Simulation summary

MgZnS2 (R3m) was studied in r2SCAN, where its cell volume per atom equals 21 A^3/atom. Within CHGNet 0.3.0 (machine-learned potential), MnP-type NiSi (Pnma) is found to have a cell volume per atom of 12 A^3/atom. In experiments on NiSi (Pnma), the volume is 12.10 Å³/atom (diffraction).